1. ScB3O6 in Ibam: HSE06 hybrid DFT calculated VBM–CBM gap 5.83 eV
2. cubic ScCoGa3 in Pm-3m: r2SCAN meta-GGA maximum on-site magnetic moment 0.86 Bohr magnetons, spontaneous magnetization 0.05 T, modulus of the electron spin polarization P(EF) 7 %, energy advantage of parallel spin alignment over the best alternative arrangement -6 meV per magnetic atom
3. orthorhombic La3ZnSi3 (021) surface in Cmcm: r2SCAN meta-GGA E_surf 0.88 J/m^2
4. monoclinic ordered BeGeSb1.5P0.5 in C2: r2SCAN meta-GGA average volume per atom 23.2 Å^3/atom
5. monoclinic LaSnF7 in P2_1/c: r2SCAN meta-GGA B0 39 GPa
6. rhombohedral ZnInGaO4 in R3m: an optimally tuned hybrid (PBE-based) tuned fraction of short-range exact exchange 25.8 %, spatial spread of the Wannier orbital on which the hybrid functional is tuned 1.00 Å²
7. orthorhombic SrBiO2Cl in Cmcm: HSE06 hybrid DFT ω_max(Γ) in HSE06 without LO-TO splitting 585 cm⁻¹, absolute Raman efficiency of the dominant line above 50 cm⁻¹ at the HSE06 level 137.3 10⁻⁹ per cm and steradian, sum of HSE06 scattering efficiencies of all Raman peaks above 50 cm⁻¹ excluding longitudinal optical phonons 557.4 10⁻⁹ per cm and steradian, area of the most intense Raman band as a percentage of the total spectral area (HSE06) 25 %
8. triclinic Lu2ZrO5 (001) surface in P-1: r2SCAN meta-GGA E_surf 1.21 J/m^2
9. tetragonal La2PtO4 in I4/mmm: r2SCAN meta-GGA shear elastic modulus 65 GPa, Young's modulus of elasticity 170 GPa
10. tetragonal Pd8In2As in P4/mmm: r2SCAN meta-GGA E_f -0.51 eV/atom
11. rhombohedral Sr5Cr5O14 in R-3m: HSE06 hybrid DFT calculated VBM–CBM gap 0.00 eV
12. Ag2HfTe3 in C2/m: r2SCAN meta-GGA B0 36 GPa
13. LiNbO3-type MgSnO3 (10-14) surface: r2SCAN meta-GGA (remark: may be polar) E_surf 1.98 J/m^2
14. rhombohedral Zr3O in R-3c, wavelength: 555, thickness: 200: PBEsol, from the optical spectrum ħω_p (Drude) 2.12 eV
15. monoclinic NbTe4Br in C2/c: r2SCAN+rVV10 r2SCAN-BTE phonon thermal conductivity at 300 K, maximised over all directions 3.84 W/m-K
16. arsenopyrite (FeAsS): r2SCAN+rVV10 B0 157 GPa [experiment: bulk modulus = 123 GPa (powder, synchrotron X-ray diffraction in a diamond anvil cell to 28.2 GPa)]
17. orthorhombic InS, wavelength: 405, thickness: 500, diameter: 20, bias: 1.2, gap: G0W0, bands: semilocal: a photodiode's simulation (drift-diffusion, with G0W0's gap and AMSET on r2SCAN's bands) PD bandwidth 26.37 GHz, QE at 405 nm 100 %, bandwidth-efficiency product 26.37 GHz, photocurrent density at saturation 4997.7 A/cm²
18. Nd4O4Se3 in Amm2: at 0 K, r2SCAN+rVV10 maximum rij^S 8.65 pm/V, clamped n³r along the optimal direction 268.6 pm/V, constant-strain n³r normalised by the permittivity along the field for the most favourable direction 23.99 pm/V
19. tetragonal CaAg2O4 in I4_1/a: r2SCAN+rVV10 E_f -1.16 eV/atom
20. alpha-MoB: r2SCAN meta-GGA shear elastic modulus 218 GPa, Young's modulus of elasticity 534 GPa [experiment: Young's modulus = 345 GPa (α, 298 K)]
21. trigonal LiSrLaF6 in P3: HSE06 hybrid DFT calculated VBM–CBM gap 9.67 eV
22. CaPr2Sn2 in P4/mbm, (221) surface: r2SCAN meta-GGA work function 3.39 eV
23. orthorhombic BaZn2O3 in Immm: HSE06 hybrid DFT κph at 300 K along the most thermally conductive direction, from the BTE at the HSE06 level 4.08 W/m-K
24. tetragonal CaNdAlO4 in I4mm: a photodiode's simulation (drift-diffusion, with HSE06's gap and AMSET on r2SCAN's bands) PD bandwidth 3.80 GHz, bandwidth-efficiency product 3.80 GHz, photocurrent density at saturation 613.3 A/cm², QE at 193 nm 100 %